| Compound | Space group | Case | Method | Mean atomic volume [Å³ per atom] | experiment |
|---|---|---|---|---|---|
| Ga5Mn2 | P4/mbm | - | PBE | 15.0 | volume = 15.19 Å³/atom (293 K, diffraction) |
| Cr2Cu2O7Cl2 | C2 | - | r2SCAN | 16.5 | - |
| Fe9Si3O16 | R3m | - | r²SCAN+U | 10.2 | - |
| Rh4BaP4 | C2/m | spin polarization neglected | r²SCAN+rVV10 | 19.7 | - |
| Li2CaI4 | Pmn21 | - | r²SCAN+rVV10 | 35.7 | - |
| VCuF7 | P21/m | - | r²SCAN+U | 14.1 | - |
| MgLa2Sb2 | P4/mbm | - | r2SCAN | 30.6 | - |
| Sc3K4SbS8 | C2/m | - | r²SCAN+rVV10 | 23.4 | - |
| MnRbCs2F6 | I4/mmm | - | r²SCAN+U | 19.6 | - |
| CrCsF3 | C2/c | - | r²SCAN+U | 19.6 | - |
| KB6 | Pm-3m | - | r2SCAN | 10.7 | - |
| Cr2BaTe4 | P21/m | - | r2SCAN | 32.8 | - |